SrCaFeNbO6 [Cc, monoclinic]
functional: r2SCAN meta-GGA
cell volume per atom: 12 Å³/atom

Bi2IrVTe6 [C2/m, monoclinic]
functional: r2SCAN+rVV10
cell volume per atom: 29 Å³/atom

SrLa2ZnO5 [P4212, tetragonal]
functional: r2SCAN meta-GGA
cell volume per atom: 15 Å³/atom

CdMn2UO6 [R3, rhombohedral]
functional: r2SCAN+U+rVV10
cell volume per atom: 13 Å³/atom

BaYCuFeO5 [I4/mmm, tetragonal]
functional: r2SCAN+U
cell volume per atom: 13 Å³/atom

Mn3Fe8O16 [Ama2, orthorhombic]
functional: r2SCAN+U
cell volume per atom: 11 Å³/atom

In12P10S3 [Cmc21, orthorhombic]
functional: r2SCAN+rVV10
cell volume per atom: 26 Å³/atom

Ga2SiTe5 [Cmc21, orthorhombic]
functional: r2SCAN+rVV10
cell volume per atom: 32 Å³/atom

Mg3Co2H12 [P-4m2, tetragonal]
functional: r2SCAN meta-GGA
cell volume per atom: 7 Å³/atom

TiPt6Cu5 [Cmmm]
functional: r2SCAN meta-GGA
cell volume per atom: 14 Å³/atom

Bi2NiS5 [P1, triclinic]
functional: r2SCAN+rVV10
cell volume per atom: 23 Å³/atom

SrY2ZnO5 [P4/ncc, tetragonal]
functional: r2SCAN meta-GGA
cell volume per atom: 13 Å³/atom

TaNb2Te5 [C2/m, monoclinic]
functional: r2SCAN+rVV10
cell volume per atom: 27 Å³/atom

FeSnSe3 [Cccm]
functional: r2SCAN+rVV10
cell volume per atom: 25 Å³/atom

TcAu2Tl5 [P321, trigonal]
functional: r2SCAN meta-GGA
cell volume per atom: 26 Å³/atom

La2AlO4 [P21/c]
functional: r2SCAN meta-GGA
cell volume per atom: 17 Å³/atom

tellurium disulfide [Ama2, orthorhombic]
functional: r2SCAN+rVV10
cell volume per atom: 30 Å³/atom

MnBAs2O8 [C2, monoclinic]
functional: HSE06 hybrid DFT
cell volume per atom: 13 Å³/atom

Ba3B16O8 [C2, monoclinic]
functional: r2SCAN meta-GGA
cell volume per atom: 10 Å³/atom

SrLa2Re4O12 [Pm]
functional: r2SCANh
cell volume per atom: 13 Å³/atom

MnTcF6 [Pmn21]
functional: r2SCAN+U
cell volume per atom: 14 Å³/atom

CsGaTe2 [I-42d, tetragonal]
functional: HSE06 hybrid DFT
cell volume per atom: 40 Å³/atom
experiment: CsGaTe2 (C2/c): volume = 38.40 Å³/atom (diffraction)

BaGa4O7 [P-31c, trigonal]
functional: r2SCAN meta-GGA
cell volume per atom: 13 Å³/atom

Ag2CrSi [I4/mmm, tetragonal]
functional: r2SCAN meta-GGA
cell volume per atom: 16 Å³/atom

Nb2Ge [Pnma, orthorhombic], ISPIN = 1
functional: r2SCAN meta-GGA
cell volume per atom: 17 Å³/atom

Sc2FeRh4AlB2 [P4/mbm, tetragonal]
functional: r2SCAN meta-GGA
cell volume per atom: 13 Å³/atom

Be2AlO2N [P63mc, hexagonal]
functional: r2SCAN meta-GGA
cell volume per atom: 8 Å³/atom

Co3RhSi2 [P-62m, hexagonal]
functional: r2SCAN meta-GGA
cell volume per atom: 12 Å³/atom

In2SnO5 [Cc, monoclinic]
functional: r2SCAN+rVV10
cell volume per atom: 13 Å³/atom

Sr2MoO5 [P212121, orthorhombic]
functional: r2SCAN meta-GGA
cell volume per atom: 14 Å³/atom

BaSrIn2Se5 [Pbca]
functional: r2SCAN meta-GGA
cell volume per atom: 30 Å³/atom

Cs2NaMoCl6 double perovskite
functional: r2SCAN+U+rVV10
cell volume per atom: 28 Å³/atom